[RPBE//rev-vdW-DF2] SiH₃SiHSiH₃(a) → SiH₃SiH(a) + SiH₃(a) at the Si-terminated NbSi₂(10-12) surface: activation barrier from the adsorbed reactant = 0.22 eV
[HISS] near-interface Ga dangling bond with three As back-bonds at HfO₂/GaAs(110), 1.0 Å into the GaAs from interface 2, the lower (110) face of GaAs against HfO2, total charge 0, reaction: Ga• + H2 → Ga-H + H (remark: one path at one site in one model; the released atom ends up bonded, not free; not checked against measurements): energy of the initial state relative to the neutral dangling bond alone and H2 in the gas = 0.31 eV, energy of the transition state relative to the neutral dangling bond alone and H2 in the gas = 1.03 eV, energy of the final state relative to the neutral dangling bond alone and H2 in the gas = 0.14 eV, reaction energy from separated reactants to separated products = 1.37 eV
[r²SCAN+rVV10] bare (111) face of CoSi₂ whose outermost trilayer is Si–Co–Si, etch step CCl4(g) → CCl3 (near the surface, with no covalent bond to it) + Cl (on 1 Co and 1 Si) (CCl4 breaking its C-Cl bond), lateral cell area of 1.10 nm² (remark: not checked against measurements): adsorption energy before reaction (negative if bound) = -0.41 eV
[harmonic transition-state theory on r²SCAN+rVV10//rev-vdW-DF2] the reaction Ta(HN(CH3)2)(NH2)* → Ta(NH2)* + HN(CH3)2* on N-terminated ε-TaN(10-11) (remark: the same calculation in rev-vdW-DF2 missed its lab check on barriers; the barrier may be too low, as DFT didn't follow the whole path): log10 of the forward rate constant in s⁻¹ (200 °C) = 0.4, log10 of the forward rate constant in s⁻¹ (300 °C) = 2.6, log10 of the forward rate constant in s⁻¹ (400 °C) = 4.1, log10 of the backward rate constant in s⁻¹ (300 °C, per site at unit coverages) = 1.0
[HSE06 on r²SCAN geometries] amorphous indium gallium zinc oxide with an atomic ratio of In:Ga:Zn = 10:1:1, O atom (bonded to 3 In; 2.93 Å from the defect) at an O vacancy holding one H (charge +1; as H on metal; the missing O was bonded to 3 In and 1 Zn; nearest metals In at 2.1 Å, In at 2.2 Å, Zn at 2.4 Å, In at 2.8 Å and In at 3.4 Å) (remark: such values missed their lab check; a learned potential made the glass): quadrupole coupling C_Q of ¹⁷O = 5.81 MHz
[HSE06] monoclinic IGZO [P2/m, monoclinic], V(In) center, cation-ordered structure, In site coordinated by 6 O, average distance 2.19 Å, total magnetic moment 1 μB for q = -2 and 0 μB for q = -3: transition level above valence band (-2/-3) = 1.47 eV, transition level below conduction band (-2/-3) = 1.55 eV
[r²SCAN] hexagonal La₃TiBi₅ [P6₃/mcm, hexagonal] (remark: without dispersion, so weakly bound layers or chains may lie too far apart): lattice constant a = 9.799 Å, lattice constant c = 6.518 Å [lab value: a = 9.699, c = 6.465 Å (293 K, diffraction)]
[B2GP-PLYP-D3(BJ)//ωB97X-D3(BJ)] the gas-phase dissociative ionization e⁻ + CHFCl → CHCl⁺ + F + 2 e⁻ (remark: not checked against measurements): thermochemical threshold energy at 0 K = 13.87 eV
[RPBE//r²SCAN+rVV10] α-cristobalite SiO₂(101) with 4.9 Q3 silanols (single Si-OH) per nm², reaction La-O-H* + Hf(NMe2)4 → La-O-Hf(NMe2)3* + HNMe2 (next cycle's ligand exchange; following O-H* + LaCp3 → O-La(C5H5)2* + CpH and then O-La(C5H5)2* + H2O → O-La(C5H5)(OH)* + CpH and then O-La(C5H5)(OH)* + H2O → O-La(OH)2* + CpH; the grafted La is bonded to two O and two OH of the surface), 1.63 nm² slab cell (remark: r2SCAN+rVV10 missed its lab check on barriers; a barrierless path may exist; a lower path may exist): transition-state energy (relative to the separated reactants) = 0.18 eV, reverse barrier (from the adsorbed products) = 1.32 eV, overall barrier (largest rise from any state to a later one, desorption included) = 0.53 eV
[ωB97M-V//ωB97X-D3(BJ)] gas-phase EI fragmentation pathway PH(CF₃) + e⁻ → [PH]⁺ + CF₃ + 2e⁻ (remark: not checked against measurements): thermochemical threshold energy at 0 K = 12.90 eV
[r²SCAN+rVV10] Cu substituting for Al at the coincidence interface of Al-terminated θ-CuAl2(001) with two sheets of graphene, substituting on the most compressed Al site, one antisite atom per 1.08 nm², matched at 3:20 surface cells, rotated by 15°, graphene strained by 3.5% and -0.4% (remark: not checked against measurements; an idealized interface, with no sites tried inside the graphene): segregation energy from a substitutional site in bulk CuAl2 (negative if bound) = -0.11 eV
[r²SCAN-D4//ωB97X-D3(BJ)] the gas-phase dissociative ionization e⁻ + BH(NH3) → B(NH3) + H⁺ + 2 e⁻ (remark: not checked against measurements; a ground state's spin is unsure): thermochemical threshold energy at 0 K = 17.30 eV
[r²SCAN+rVV10] BSG oxide with a 4:15 B-to-Si atomic ratio (simulation cell Si₃₀B₈O₇₂), one H2 molecule, lowest-energy site in one cell, centered 2.86 Å from the nearest atom of the pristine glass, shortest contact H–O 2.61 Å (remark: not checked against measurements; the glass is a bond-switching model): solution energy (from the free gas, negative if bound) = -0.13 eV, zero-point correction to the solution energy = 0.07 eV
[HSE06 on r²SCAN geometries] amorphous In-Ga-Zn oxide (In:Ga:Zn = 2:1:2), Ga atom (bonded to 4 O; to 5 O without the defect; 3.89 Å from the defect) at an O vacancy (charge +2; the missing O was bonded to 2 In, 1 Ga and 1 Zn; nearest metals Zn at 1.9 Å, Ga at 2.0 Å, In at 2.4 Å, In at 2.6 Å and Ga at 3.3 Å) (remark: such values missed their lab check; a learned potential made the glass): quadrupole coupling C_Q of ⁷¹Ga = -22.4 MHz
[ωB97M-V//ωB97X-D3(BJ)] gas-phase dissociation WO2(OH)(OtBu)⁻ → WO2(OH)⁻ + OtBu (remark: not checked against measurements): dissociation energy at 0 K = 3.63 eV
[RPBE//r²SCAN+rVV10] H/Si(111) surface, H-covered everywhere but the reaction site, reaction Br* + H* → HBr(g) (recombinative desorption) at two neighbouring top atoms (Ge-Br and Ge-H), 1.15 nm² slab cell (remark: not checked against measurements): reaction energy (to the separated products) = 2.15 eV, reaction energy (to the adsorbed products, before desorption) = 2.16 eV, desorption energy of the gaseous product = -0.01 eV